Simulation summary

According to r2SCAN meta-GGA, Ru7Ga3 (C2/m) has a lattice constant a of 12.51 Å, a lattice constant b of 4.343 Å, a lattice constant c of 5.210 Å, a density of 11.09 g/cm³, a mean distance to the nearest neighbour of 2.547 Å and a β of the conventional cell of 104.1 °. At the AM05+SOC level, tetragonal TiTaNiAl$_5$ (P4/mmm, no. 123) shows a density of states within about 0.2 eV of the Fermi level of 0.780 states/eV per atom, a largest spin moment on one atom of 0.331 μB and a largest orbital moment on one atom, in size of 0.007 μB. At the r2SCAN meta-GGA level, PrVOSe2 (C2/m) (-1% biaxial strain in the (001) plane) shows a net moment of 0.80 μB/atom. According to MACE-MPA-0 (machine-learned potential), orthorhombic europium diselenide (EuSe$_2$) (Immm, no. 71) has an energy of formation of -1.31 eV/atom. At the rev-vdW-DF2 level, bismuthinite (bismuth(III) sulfide) (Pnma, no. 62) shows a volume of 25.0 Å³/atom. Measurements on it find a volume of 25.36 Å³/atom (diffraction). At the r2SCAN meta-GGA level, orthorhombic Hf$_4$TiAl$_3$ (Fmmm, no. 69) (+4.5% (001) biaxial strain, out-of-plane dimension fixed) shows a mean distance to the nearest neighbour of 3.024 Å, a shortest distance from Ti to its first shell of neighbours of 3.031 Å and a longest distance from Ti to its first shell of neighbours of 3.217 Å. At the SevenNet-0 (machine-learned potential) level, rhombohedral CoCuSn$_6$ (R$\bar{3}$, no. 148) shows an elastic constant C11 of 73.08 GPa, an elastic constant C12 of 57.66 GPa, an elastic constant C13 of 51.32 GPa, an elastic constant C33 of 73.99 GPa and an elastic constant C44 of 1.33 GPa. According to vdW-DF-C09, BaTiO3 (Amm2) (+4.5% shear strain between [010] and [100]) has a mean electron mass of 0.67 m_e. Measurements on unstrained BaTiO3 (phase not stated) find an electron mass of 10 m_e (smallest effective mass, slightly oxygen-deficient). According to rev-vdW-DF2, TiSOCl6 (P-1) (-3% biaxial strain in the (001) plane) (remark: doubtful) has a hole mass (harmonic mean over directions) of 2.379 m_e. According to BEEF-vdW, VTi5C6 (C2/m) has a density of states within about 0.4 eV of the Fermi level of 0.268 states/eV per atom. According to B3LYP, tetragonal Mg$_2$Ge$_5$ZnO$_8$ (P4mm, no. 99) has a computed band gap of 1.73 eV. At the r2SCAN meta-GGA level, orthorhombic Ir$_2$InB (Cmcm, no. 63) (+0.5% uniaxial strain parallel to [010]) shows a longest distance from In to its first shell of neighbours of 2.944 Å and a mean transverse strain of -0.144 %.